Computed values

Task: estimate the HSE result for NiNbTi2 [P4/mmm].
Answer: theoretical energy band gap 0.00 eV

Q: What does HSE give for CoNi3F4Br4 [Cm] (remark: not the ground state)?
A: The theoretical energy band gap is 3.38 eV.

Q: What does r²SCAN give for AlNb [Cmcm]?
A: The theoretical energy band gap is 0.00 eV.

Task: estimate the M11-L result for Zr2Al [I4/mcm] (+3% uniaxial strain along [100]).
Answer: theoretical energy band gap 0.00 eV
When unstrained Zr2Al (phase not stated) is measured, the band gap is 0 eV (metallic, no gap).

Q: What does HSE give for ScYSe3 [P21/m] (on the lattice of ScBiSe3)?
A: The theoretical energy band gap is 2.04 eV.

Q: What does SCAN give for AlB7P8 [P3m1]?
A: The theoretical energy band gap is 0.96 eV.

Q: What does GGA-PBEsol give for alpha-Si3N4?
A: The theoretical energy band gap is 4.55 eV.
As measured, it has an optical gap of 5.6 eV (powder, diffuse reflectance edge).

Q: What does N12 give for TiRuHf2O8 [Cmmm]?
A: The theoretical energy band gap is 0.00 eV.

Task: estimate the revTPSS result for InKCs2Br4 [P2/m].
Answer: theoretical energy band gap 3.18 eV

Task: estimate the HSE result for CsKLi2ZrSe4 [P2].
Answer: theoretical energy band gap 3.36 eV

Q: What does RS-DDH give for TlLiNa2I4 [Cmmm] (+1% biaxial strain in the (010) plane)?
A: The theoretical energy band gap is 4.31 eV.

Task: estimate the DD-r²SCANH result for InAsO4 [I-4] (on the lattice of InPO4).
Answer: theoretical energy band gap 6.85 eV

Q: What does DD-RSH-CAM give for Cs6OS2 [P-3m1]?
A: The theoretical energy band gap is 4.05 eV.

Task: estimate the HSE result for NaPSe2 [R-3m].
Answer: theoretical energy band gap 0.94 eV

Q: What does GGA-PBEsol give for BaCaGe2O6 [Fm-3m] (on the lattice of BaSrGe2O6)?
A: The theoretical energy band gap is 0.00 eV.

Q: What does GGA-PBEsol give for SrZn2Ge2 [C2/m]?
A: The theoretical energy band gap is 0.00 eV.
In experiments on SrZn2Ge2 (I4/mmm), the band gap is 0 eV (metallic, no gap).

Task: estimate the HSE12s result for La2Fe2Al2C [C2/m].
Answer: theoretical energy band gap 0.00 eV

Task: estimate the HSE result for Zr3Te4Se2 [Cm].
Answer: theoretical energy band gap 0.00 eV

Task: estimate the GGA-PBEsol result for CdSnSiO5 [C2/c] (at 4 GPa).
Answer: theoretical energy band gap 2.50 eV

Task: estimate the HSE result for Si4Ge3C [P-43m] (remark: doubtful).
Answer: theoretical energy band gap 0.27 eV

Q: What does DD-PBE0 give for rhombohedral perovskite AlLaO3 (+2% uniaxial strain along [11-20], other dimensions held)?
A: The theoretical energy band gap is 5.55 eV.
As measured, unstrained AlLaO3 (R-3c) has a band gap of 5.6 eV (single crystal, optical measurement).

Task: estimate the BEEF-vdW result for Sn2ZrTe6 [C2/m] (remark: doubtful: it relaxed to a cell whose proportions differ from the given one's by over 8%).
Answer: theoretical energy band gap 0.00 eV

Task: estimate the HSE result for WMo3 [P4/nmm].
Answer: theoretical energy band gap 0.00 eV

Task: estimate the HSE result for SrBaI2Cl2 [R3m].
Answer: theoretical energy band gap 5.47 eV